C15Bi2O15W3 (P-1), at p = 0.5 GPa by r2SCAN+rVV10 (remark: doubtful: two programs disagree under rVV10) => lattice constant c 16.67 Å [measured: C15Bi2O15W3 (P-1): a = 6.927, b = 10.853, c = 17.25 Å (X-ray diffraction, on the paper's own axes)]
Ni6Nb7 (R-3m), +2% [1-100] uniaxial strain by DFT (r2SCAN) => lattice constant c 26.65 Å, density 8.884 g/cm³, mean distance to the nearest neighbour 2.548 Å, shortest distance from Nb to its first shell of neighbours 2.540 Å, longest distance from Nb to its first shell of neighbours 3.192 Å, mean transverse strain -0.564 %
CsCl3 (R-3m) by DFT (PBEsol) (remark: doubtful) => lattice constant c 20.60 Å
ReB2 (rhenium diboride) (P63/mmc) by DFT (r2SCAN) (remark: doubtful) => lattice constant c 13.95 Å
Ti8SiC3 (R-3m), +1.2% biaxial strain in the (10-10) plane by DFT (r2SCAN) => lattice constant c 16.32 Å, density 4.096 g/cm³, mean distance to the nearest neighbour 2.136 Å, shortest distance from C to its first shell of neighbours 2.098 Å, longest distance from C to its first shell of neighbours 2.166 Å, strain normal to the (10-10) plane -0.672 %
Tl2Te (P-3m1), +1.5% biaxial strain in the (0001) plane by hybrid DFT (HSE06) => lattice constant c 5.496 Å, density 7.839 g/cm³, mean distance to the nearest neighbour 3.261 Å, shortest distance from Tl to its first shell of neighbours 3.261 Å, strain normal to the (0001) plane -2.447 %
Ni2Fe3 (P4/mmm), +0.8% [100] uniaxial strain by DFT (r2SCAN) => lattice constant c 17.97 Å, density 8.319 g/cm³, mean distance to the nearest neighbour 2.503 Å, shortest distance from Fe to its first shell of neighbours 2.499 Å, longest distance from Fe to its first shell of neighbours 2.627 Å, mean transverse strain -0.207 %
O1-NiO2 (P-3m1) by HSE06+D3 (remark: doubtful: two programs disagree under rVV10) => lattice constant c 4.584 Å